We ran GFN1-xTB (tight binding) on AgBr [P42/mnm] and found that its calculated E_gap is 2.57 eV. Experimentally, AgBr (Fm-3m) has a band gap of 2.6 eV (optical excitation energy). When SnO [Pmn2_1, orthorhombic] (applied [100]–[010] shear of +0.75%) is calculated with rVV10, the E(ε) − E(0) is 0.015 meV/atom and the shear stress component is 0.036 GPa. When Cs2Na2PoTe [Imma] is calculated with DFT-PBEsol, the polycrystalline longitudinal elastic wave velocity v_l is 2.380 km s⁻¹, the v_t (polycrystal) is 1.284 km s⁻¹ and the Debye temperature from elastic constants is 124.4 K. We ran DFT-PBEsol on 211 MAX phase Ta2AlC and found that its phonon contribution to the basal-plane electrical resistivity at 300 K is 9.595 micro-ohm cm, its c-axis resistivity due to electron-phonon scattering at 300 K is 48.81 micro-ohm cm, its electron-phonon coupling constant λ is 0.303 and its electronic mean free path at T = 300 K is 10.80 nm. In experiments on Ta2AlC (P63/mmc), the resistivity is 25.6 μΩ cm (ceramic) and the resistivity is 23 μΩ cm (273 K). When Mn2N [P63/mmc] (+1.2% biaxial strain in the (0001) plane) is calculated with DFT-HSE06, the lowest optical phonon frequency at Γ (imaginary shown as negative) is 167.9 cm-1. When VIr2Rh [P4/mmm, tetragonal] ((110) biaxial strain, ε_∥ = +2%, ε_⊥ = 0) is calculated with DFT (LDA), the electronic density of states near the Fermi level (within about 0.2 eV) is 0.576 states/eV per atom, the ⟨v_F⟩ is 4.703 10⁵ m/s, the E(ε) − E(0) is 26.51 meV/atom and the mean in-plane normal stress in the tension-positive convention is 15.37 GPa. We ran DFT-PBEsol on K6B2AsP3 [P1, triclinic] and found that its bulk modulus K is 20 GPa. When ordered Ga0.5Al0.5Sb [P3m1, trigonal] is calculated with DFT-HSE06, the calculated E_g (direct) is 0.791 eV. We ran DFT-PBEsol on Hf2MoSiC4 [P3m1, trigonal] (+1.5% [1-100] uniaxial strain) (remark: doubtful: the cells may differ in a second way, such as a distortion that only some of them made, so their differences needn't come from the stated change) and found that its E(ε) − E(0) is 1.403 meV/atom. When ZnCuP2O7 [P1] is calculated with DFT-PBEsol, the E_f is -1.82 eV/atom. We ran r2SCAN+rVV10 on SnSe [P3m1] (+1.2% biaxial strain in the (0001) plane) and found that its lattice strain Δd/d_0 of the (0001) planes is -1.471 %. We ran DFT (LDA) on cubic BaCl2 [Fm-3m] and found that its average volume per atom is 30.4 Å3/atom. Experimentally, BaCl2 (Fm-3m) has a volume of 32.95 Å³/atom (diffraction). We ran DFT-r2SCAN on Ag2CdPbS2Se2 [Fmm2] (+3.6% shear strain between [100] and [010]) and found that its lowest optical phonon frequency at Γ (imaginary shown as negative) is 26.47 cm-1. We ran CAM-B3LYP on Ga3Al2BAs6 [P3m1] (+0.8% biaxial strain in the (0001) plane) and found that its calculated E_gap is 3.25 eV. We ran DFT-PBEsol on Ca3Se2Te [P-3m1, trigonal] and found that its static refractive index n(0) averaged over directions is 2.507 and its birefringence Δn (n_e − n_o) is -0.018. We ran DFT (LDA) on In2Ga2BAs5 [I-4m2, tetragonal] (+4.5% uniaxial deformation along [110], cell otherwise fixed) and found that its E(ε) − E(0) is 14.43 meV/atom and its axial stress under uniaxial loading (tensile positive) is 4.547 GPa.